DFT results

Calculations on AsTeS5 (space group P1) with r²SCAN+rVV10 yield a net magnetization of 0.00 μ_B/atom. With r2SCAN, we obtain for C16 Zr2Ni (space group I4/mcm) a net magnetization of 0.00 μ_B/atom. Calculations on double perovskite TaInSr2O6 with r2SCAN yield a shear modulus of elasticity of 80 GPa and a Young's modulus E of 206 GPa. Calculations on the (10-10) surface plane of wurtzite SiC with band alignment in G0W0 (on r²SCAN's bands) yield a G₀W₀ ionisation potential (IP) of 6.69 eV and a G0W0 electron affinity of the most stable surface of 3.19 eV. Experiment gives SiC (6H, P63mc) an electron affinity of 3.7 eV (300 K). Experiment gives SiC (cubic, F-43m) an ionisation energy of 7 eV (photoemission threshold). Calculations on the niobium tungsten sulfide Nb3WS8 (space group R3m) with r²SCAN+rVV10 yield an E_f of -1.13 eV per atom. Calculations on GdMg2Au intermetallic (space group Cmcm) with r2SCAN yield an E_f of -0.52 eV per atom. Calculations on the strontium molybdenum nitride Sr3MoN4 (space group Pbca) with r2SCAN yield a particle elongation (Gibbs–Wulff construction) of 1.15, a flatness of the Wulff polyhedron of 1.137, a Wulff area ratio A_{hkl}/A_total for the dominant form of 49 %, an area-weighted mean surface energy from the Wulff construction of 0.82 J/m2, a ΔEf (5 nm particle) of -0.991 eV per atom and a sphericity of the Wulff shape of 0.87. With the study of adsorption in HSE06 (starting from r²SCAN's structures), we obtain for the (1 0 0) surface plane of Fe2Ge3O8 (space group C2/m) a ΔE_ads(H2O) at the HSE06 level of -0.68 eV, a ΔE_ads(NH3) at the HSE06 level of -0.90 eV and a ΔEad(H2O) − ΔEad(NH3) from hybrid DFT (HSE06) of 0.22 eV. With HSEsol, we obtain for PbGe26Te27 (space group Fm-3m) a computed VBM–CBM gap of 0.39 eV. Calculations on the scandium sulfide Sc2S3 (space group Fddd) with HSE06 yield a computed minimum vertical gap between the valence and conduction bands of 2.04 eV, a crystallographic density Dx of 2.90 g cm⁻³ and an energy above the convex hull of competing phases of -142 meV per atom. As measured, it has a band gap of 2.8 eV and a density of 2.897 g/cm³ (pycnometry). Calculations on Bi4GeTe7 (space group P-3m1) with HSE06 yield a computed VBM–CBM gap of 1.01 eV. In the lab, it shows a band gap of 0.21 eV (powder, temperature dependence of resistivity in the intrinsic region). With RPBE, we obtain for the (2 0 -1) surface plane of Ba3CuZn3 intermetallic (space group C2/m) (remark: relaxed again to an a axis 6% longer than its try's) a H adsorption energy (RPBE) of -0.25 eV. Calculations on a neutral Co vacancy defect (VCo) in FeCo5 intermetallic (space group P-3m1) with r2SCAN yield a change in total supercell magnetisation on introducing a vacancy of -1.87 Bohr magnetons. Calculations on Ba3Lu2O6 (space group I4/mmm) with r2SCAN yield a computed minimum vertical gap between the valence and conduction bands of 2.89 eV. With r2SCAN, we obtain for the (01-18) surface of Zr5Tl2C3 (space group R-3m) a vacuum work function of 3.22 eV. With RPBE, we obtain for the (02-21) surface plane of CaMg2Ni9 intermetallic (space group R-3m) an O adsorption energy (RPBE) of -0.98 eV, an E_ads of CO (RPBE) of -1.98 eV and an E_ads(O) − E_ads(CO) (RPBE) of 1.00 eV. Calculations on a neutral Se vacancy in In2TeSe2 (space group I41md) with r2SCAN yield a change in total supercell magnetisation on introducing a vacancy of 0.00 Bohr magnetons. Calculations on NbW4 (space group C2/m) with RPBE yield an O adsorption energy (RPBE) of -1.80 eV. Calculations on the (1 0 1) surface plane of magnesium copper arsenide MgCuAs (space group Pnma) with r2SCAN yield a surface energy of 0.80 J/m2. Calculations on the zirconium nickel phosphide Zr4NiP (space group P4/nbm) with r2SCAN yield an area-weighted mean surface energy from the Wulff construction of 1.79 J/m2, a flatness of the Wulff polyhedron of 1.043, a particle elongation (Gibbs–Wulff construction) of 1, a sphericity of the Wulff shape of 0.97 and a ΔEf (5 nm particle) of -0.467 eV per atom. With HSE06+D3, we obtain for CdIn2SnP4 (space group I-42m) an E_f of -0.21 eV per atom. With r2SCAN, we obtain for the (102) surface of Al32Sb16P15N (space group I-4) a surface energy of 0.78 J/m2. Calculations on the (3 3 1) surface plane of L21 SnFeRh2 with r2SCAN yield a surface energy of 1.52 J/m2. Calculations on the (01-12) surface plane of barium cadmium niobium oxide Ba3CdNb2O9 (space group P-3m1) with r2SCAN (remark: may be polar) yield a surface energy of 1.25 J/m2.